Simulation summary

Calculations on AlGe2TaO6 [Fm-3m] with SevenNet-l3i5 (machine-learned potential) yield a lowest optical phonon at the zone centre (negative if imaginary) of -262.1 cm⁻¹. Calculations on GaIn2N3 [#44] with r²SCAN yield a lowest optical phonon at the zone centre (negative if imaginary) of 108.0 cm⁻¹. Calculations on C15 V2Ta [#227] with MACE-MPA-0 (machine-learned potential) yield a lowest optical phonon at the zone centre (negative if imaginary) of 130.9 cm⁻¹. Measurements on Zr0.5Ti0.5O2 (Pbcn) find a refractive index of 2.2 (film, at 500 nm). With LDA, we obtain for ordered Zr0.5Ti0.5O2 [#119] (biaxially strained by +2% in the (001) plane) a lowest optical phonon at the zone centre (negative if imaginary) of -181.5 cm⁻¹, a mean electronic relative permittivity of 5.665, a long-wavelength refractive index (mean over directions) of 2.380 and a birefringence (extraordinary less ordinary index) of -0.146. Calculations on Zr3Hf4C3N4 [#107] with PET-MAD-S 1.6 (machine-learned potential) yield a lowest optical phonon at the zone centre (negative if imaginary) of 64.91 cm⁻¹. Calculations on SnZnPd2La2 [#7] with PBEsol yield a lowest optical phonon at the zone centre (negative if imaginary) of 37.95 cm⁻¹. Calculations on niobium arsenide (NbAs) [#109] (+2% biaxial strain parallel to (001), zero out-of-plane strain) with PET-OMAD-S (machine-learned potential) yield a lowest optical phonon at the zone centre (negative if imaginary) of 133.6 cm⁻¹. When unstrained SiC (4-layer polytype, P63mc) is measured, the electronic permittivity is 6.78 (along c, fit to measured refractive indices). Calculations on 4H-silicon carbide [#186] (+2% biaxial strain parallel to (11-20), zero out-of-plane strain) with PBEsol yield a lowest optical phonon at the zone centre (negative if imaginary) of 187.0 cm⁻¹ and a mean electronic relative permittivity of 7.330.